Computed values

According to r2SCAN+D4, Rb3Ta2AsS11 in Cc, No. 9 has a ΔHf of -1.0 eV/atom. As measured, MgTiO3 (R-3) has a formation enthalpy of -1573 kJ/mol (geikielite, rhombohedral, 298 K). At the HSE06 level, geikielite (MgTiO3) in R-3, No. 148 shows a ΔHf of -3.1 eV/atom. As measured, HfMo2 (Fd-3m) has a formation enthalpy of -19.2 kJ/mol, or -0.06633 eV/atom (powder, high-temperature direct synthesis calorimetry). According to revPBE+D3, C15 HfMo2 has a ΔHf of -0.1 eV/atom. Experiment gives Mn7SiO12 (I41/acd) a formation enthalpy of -4261 kJ/mol (braunite, powder, 298.15 K, phase equilibrium with third-law analysis). At the rev-vdW-DF2 level, braunite Mn7SiO12 shows a ΔHf of -1.9 eV/atom. As measured, GdRu2 (P63/mmc) has a formation enthalpy of -65.1 kJ/mol (powder, direct synthesis calorimetry). At the B3LYP level, C14 GdRu2 shows a ΔHf of -0.4 eV/atom. Measurements on TiAg (P4/nmm) find a formation enthalpy of -3.199 kJ/mol, or -0.01658 eV/atom (powder, direct synthesis calorimetry). At the PET-OMat (a learned potential that was trained on PBE), at its own relaxed structure and not DFT's level, B11 TiAg shows a ΔHf of -0.1 eV/atom. According to optB86b-vdW, 312 MAX phase Ti3GeC2 has a ΔHf of -0.9 eV/atom. At the revPBE level, type-I clathrate K4Si23 shows a ΔHf of 0.0 eV/atom. Experimentally, CrSi (P213) has a formation enthalpy of -13.1 kcal/mol (298 K). According to r2SCAN, FeSi-type CrSi has a ΔHf of -0.2 eV/atom. According to BEEF-vdW, SrCu2O2 (strontium copper oxide) in I41/amd, No. 141 has a ΔHf of -1.4 eV/atom. In experiments on Lu5Ge3 (P63/mcm), the formation enthalpy is -745 kJ/mol (give or take 0.023, at 298 K). At the r2SCAN0 level, Lu5Ge3 (lutetium germanide) in P63/mcm, No. 193 shows a ΔHf of -0.9 eV/atom. At the LAK level, CsCl-type TmZn shows a ΔHf of -0.4 eV/atom. As measured, ThN (Fm-3m) has a formation enthalpy of -379 kJ/mol (298.15 K, derived from the decomposition pressure of Th3N4). According to BEEF-vdW, with its ensemble's spread, rock-salt ThN in Fm-3m, No. 225 has a ΔHf of -1.5 eV/atom. When MoO3 (Pnma) is measured, the formation enthalpy is -180 kcal/mol. At the BEEF-vdW level, α-MoO3 in Pnma shows a ΔHf of -1.9 eV/atom. In experiments on La3S4 (I-43d), the formation enthalpy is -401 kcal/mol (298 K). At the MS2 level, La3S4 (lanthanum sulfide) in I-43d, No. 220 shows a ΔHf of -2.3 eV/atom. At the HSEsol level, double perovskite Ca2InNbO6 shows a ΔHf of -2.8 eV/atom. In experiments on PrH2 (Fm-3m), the formation enthalpy is -200 kJ/mol (single crystal, 298 K). According to BLYP, cubic PrH2 has a ΔHf of -0.6 eV/atom. When YAu2 (I4/mmm) is measured, the formation enthalpy is -253.8 kJ/mol (high-temperature direct synthesis calorimetry). According to r2SCANh, the Y-Au compound YAu2 in I4/mmm, No. 139 has a ΔHf of -0.9 eV/atom. According to vdW-DF2, Rb2AgVS4 (rubidium silver vanadium sulfide) in Fddd, No. 70 has a ΔHf of -1.1 eV/atom. When FeCl2 (R-3m) is measured, the formation enthalpy is -342 kJ/mol (298 K). According to BEEF-vdW, with its ensemble's spread, lawrencite (FeCl2) in R-3m has a ΔHf of -0.9 eV/atom. Measurements on Na2Ti6O13 (C2/m) find a formation enthalpy of -6320 kJ/mol, or -3.12 eV/atom (powder, 298.15 K, hydrofluoric acid solution calorimetry). According to BEEF-vdW, Na2Ti6O13 (sodium titanium oxide) in C2/m, No. 12 has a ΔHf of -2.9 eV/atom. At the B3LYP level, monoclinic SmNbO4 shows a ΔHf of -3.5 eV/atom. According to PBE, MgAgAs-type HfNiSn has a ΔHf of -0.6 eV/atom. In experiments on PtS (P42/mmc), the formation enthalpy is -82.5 kJ/mol (298 K). According to BEEF-vdW, PtS in P42/mmc has a ΔHf of -0.4 eV/atom.